{"compound": "Li3Pt2Si", "space_group": "I4_1/amd", "method": "r²SCAN", "enthalpy of formation [eV/atom]": -0.7}
{"compound": "V2Fe3Zn", "space_group": "P4/mmm", "method": "r²SCAN", "absorptive part of the interband relative permittivity at 0.5 eV": 47, "absorptive part of the interband relative permittivity at 0.75 eV": 44, "absorptive part of the interband relative permittivity at 1 eV": 40, "absorptive part of the interband relative permittivity at 1.25 eV": 40, "absorptive part of the interband relative permittivity at 1.5 eV": 37, "absorptive part of the interband relative permittivity at 2 eV": 29}
{"compound": "C12H14N2NiO8", "space_group": "P-1", "method": "r2SCAN+rVV10", "effective mass of holes at an angle of 10° to [01−1] [m_0]": 10, "effective mass of holes at an angle of 12° to [011] [m_0]": 14}
{"compound": "Nb2Pt9Al", "space_group": "P4/mmm", "method": "r²SCAN", "mean net atomic charge of Nb from Bader analysis [e]": 1.71, "mean net atomic charge of Pt from Bader analysis [e]": -0.61, "mean net atomic charge of Al from Bader analysis [e]": 2.05}
{"compound": "Ag4InGa4", "space_group": "P42/nmc", "method": "r²SCAN", "ratio of absorption cross-section to particle volume for a small sphere suspended in water at wavelengths of 400 to 700 nm [μm²/μm³]": 9.9, "ratio of absorption cross-section to particle volume for a small sphere suspended in water at wavelengths of 700 to 1350 nm [μm²/μm³]": 2.8}
{"compound": "MgSb2Se4", "space_group": "C2/m", "method": "r2SCAN+rVV10", "Sb quadrupolar coupling magnitude [MHz]": 199, "highest nuclear quadrupole resonance frequency of antimony [MHz]": 59.8}
{"compound": "RbAgPuTeSe2", "space_group": "P21/m", "method": "r2SCAN+rVV10", "enthalpy of formation [eV/atom]": -1.2}
{"compound": "La2In3Ge3", "space_group": "Pmmm", "method": "r²SCAN", "5d-projected electron count per La site in the occupied bands": 2.4, "occupied La 5d band center relative to the Fermi level [eV]": -2.65, "4f-projected electron count per La site in the occupied bands": 0.2, "occupied La 4f band center relative to the Fermi level [eV]": -1.29, "5s-projected electron count per In site in the occupied bands": 1.2, "occupied In 5s band center relative to the Fermi level [eV]": -5.15}
{"compound": "LaYO3", "space_group": "C2", "method": "r²SCAN", "shear modulus [GPa]": 50.6, "E [GPa]": 134, "Poisson's coefficient ν": 0.33, "ρ [g/cm^3]": 5.51, "B [GPa]": 130, "universal anisotropy index A^U": 0.10}
{"compound": "CsZnInAs2", "space_group": "C2/m", "method": "r2SCAN+rVV10", "calculated E_g [eV]": 0.8}
{"compound": "Heusler Rh2HfAl", "method": "r²SCAN", "Fermi-level density of states [per eV per atom]": 0.71}
{"compound": "V6NiGa", "space_group": "Pm-3", "method": "r²SCAN", "first-neighbor distance r(V–V) [Å]": 2.28, "nearest-neighbour bond length d(V–Ni) [Å]": 2.61, "nearest-neighbour bond length d(V–Ga) [Å]": 2.64}
{"compound": "Fr2VCl5", "space_group": "P4/mmm", "method": "HSE", "highest V on-site moment magnitude within atom-centered spheres [μB]": 1.76}
{"compound": "CoIn2TeO8", "space_group": "Cmmm", "method": "r2SCAN+U", "net magnetic moment μ [μB per atom]": 0.0}
{"compound": "WCoPt", "space_group": "Imm2", "method": "r²SCAN", "density of states at the Fermi level with spin-orbit coupling [per eV per atom]": 0.56, "cohesive energy per atom with spin-orbit coupling (SOC) [eV/atom]": 5.86}
{"compound": "La3Y2Au3", "space_group": "Immm", "method": "r²SCAN", "absorptive part of the interband relative permittivity at 3 eV": 6.1, "absorptive part of the interband relative permittivity at 5 eV": 7.2}
{"compound": "Ta4CrSi3", "space_group": "I4/mcm", "method": "r²SCAN", "size of the spin moment per chromium atom with spin-orbit interaction included [μB]": 2.33}
{"compound": "SrCa3Pt2", "space_group": "Pmc2_1", "method": "r²SCAN", "absorptive part of the interband relative permittivity at 0.5 eV": 35, "absorptive part of the interband relative permittivity at 0.75 eV": 33, "absorptive part of the interband relative permittivity at 1 eV": 31, "absorptive part of the interband relative permittivity at 1.25 eV": 33, "absorptive part of the interband relative permittivity at 1.5 eV": 27, "absorptive part of the interband relative permittivity at 2 eV": 11}
{"compound": "C12H11NO2S2", "space_group": "P-1", "method": "r2SCAN+rVV10", "electron band mass [m_0]": 3.60}
{"compound": "C6H8Br2HgN2", "space_group": "P-1", "measured": "volume 12.79 Å³/atom (100 K, diffraction)", "method": "r2SCAN+rVV10", "cell volume per atom [Å³/atom]": 12}
{"compound": "La8MgCo4", "space_group": "C2/m", "method": "r²SCAN", "V_zz(Mg) [×10²¹ V/m²]": -0.61, "η_Q(Mg)": 0.33, "Mg quadrupolar coupling magnitude [MHz]": 2.91, "highest nuclear quadrupole resonance frequency of magnesium [MHz]": 0.856}
{"compound": "CuTiPS5", "space_group": "P-1", "method": "r2SCAN+rVV10", "a-axis hole effective mass [m_0]": 0.84, "hole effective mass at 18° from the b axis [m_0]": 41}
{"compound": "Cs2SnTeSe2", "space_group": "C2/m", "method": "r2SCAN+rVV10", "calculated direct gap E_g^dir [eV]": 1.99, "calculated E_gap with SO coupling [eV]": 1.94}
{"compound": "CaRhO3", "space_group": "P6322", "method": "r²SCAN", "enthalpy of formation [eV/atom]": -1.9}